Computed values

## dimagnesium silicate [P6₃mc, No. 186]
hybrid DFT (HSE06) results
calculated smallest direct gap: 4.410 eV
measured: Mg2SiO4 (forsterite, Pnma): optical gap = 7.5 eV (single crystal, onset of absorption, possibly excitonic, band gap may be higher, optical transmission)

## Li2HfO3 [C2/m], +3% biaxial strain in the (001) plane
GW (G0W0 from PBEsol) results
calculated smallest direct gap: 6.781 eV

## cubic hafnium(IV) oxide [Fm-3m, No. 225]
HSEsol results
calculated smallest direct gap: 5.364 eV
measured: HfO2 (phase not stated): smallest direct gap = 5.9 eV

## wurtzite carborundum
rSCAN results
calculated smallest direct gap: 4.454 eV
measured: SiC (3C, F-43m): smallest direct gap = 5.8 eV (X5v-X1c critical point transition, assigned with band calculation, reflectivity)

## ordered Sb₂S₁.₅Se₁.₅ [Pmc2₁, No. 26], uniaxially strained by +1.2% along [001]
PBEsol+D3 results
calculated smallest direct gap: 0.904 eV
measured: Sb2S1.5Se1.5 (alloy, Pnma): band gap = 1.33 eV (nanostructure, optical absorption)

## hafnium nitride bromide [Pmmn, No. 59], at 6 gigapascals
PBE0@PBE results
calculated smallest direct gap: 3.952 eV

## Cs₃KAg₂Sb₂ [Pm, No. 6]
mBJ results
calculated smallest direct gap: 1.786 eV

## corundum-type gallium sesquioxide, biaxially strained by -1.5% in the (0001) plane
HSE06@PBE results
calculated smallest direct gap: 4.814 eV
measured: unstrained Ga2O3 (α (corundum), R-3c): smallest direct gap = 5.3 eV

## germanium(II) telluride, two-dimensional structure
rVV10 results
calculated smallest direct gap: 0.964 eV

## MgZnSiGeO₆ [R3, No. 146], biaxially strained by -1.5% in the (0001) plane
hybrid DFT (HSE06) results
calculated smallest direct gap: 5.540 eV

## ZrGeSi₂O₈ [Pm, No. 6]
mBJ results
calculated smallest direct gap: 2.800 eV

## titanium orthosilicate [F-43m, No. 216]
DFT-PBEsol results
calculated smallest direct gap: 4.360 eV

## SnGe4Se2Te3 [Cm]
hybrid DFT (HSE06) results
calculated smallest direct gap: 0.245 eV

## Li2SiO3 [Cmc21], -2.4% biaxial strain in the (100) plane
DFT (LDA) results
calculated smallest direct gap: 5.901 eV

## BaPbSn₂O₆ [Pmm2, No. 25], at 8 gigapascals
HSE06@PBE results
calculated smallest direct gap: 3.666 eV

## AgI [Cmcm]
optB88-vdW results
calculated smallest direct gap: 1.214 eV
measured: AgI (P63mc): band gap = 2.8 eV

## rock-salt AgBr [Fm-3m]
PW91 results
calculated smallest direct gap: 2.621 eV
measured: AgBr (phase not stated): smallest direct gap = 4.44 eV (4.2 K, exciton peak plus binding energy, optical absorption)

## tetragonal potassium metaniobate
HSE06@PBE results
calculated smallest direct gap: 4.318 eV

## SnHfSi₂O₈ [Pmmm, No. 47]
mBJ results
calculated smallest direct gap: 3.330 eV

## LaSbO₃ [P2₁/m, No. 11]
RPBE results
calculated smallest direct gap: 2.054 eV

## GaCdInO4 [R3m], on the lattice of ScCdInO4
r²SCAN0 results
calculated smallest direct gap: 2.963 eV

## lanthanum scandium oxide [P3m1, No. 156]
hybrid DFT (HSE06) results
calculated smallest direct gap: 5.269 eV
measured: LaScO3 (Pnma): band gap = 6.0 eV (onset of optical conductivity)

## vacancy-ordered double perovskite Cs2TeCl6 [Fm-3m], +1% biaxial strain in the (001) plane
DFT (LDA) results
calculated smallest direct gap: 2.754 eV

## CsYCdSe3 [Cmcm], +3.6% shear strain between [010] and [001]
HSE06@PBE results
calculated smallest direct gap: 3.074 eV
measured: CsYCdSe3 (Cmcm): optical gap = 2.54 eV (for light along the 11.1 Å axis, at an unstated temperature, by optical absorption, on a single crystal)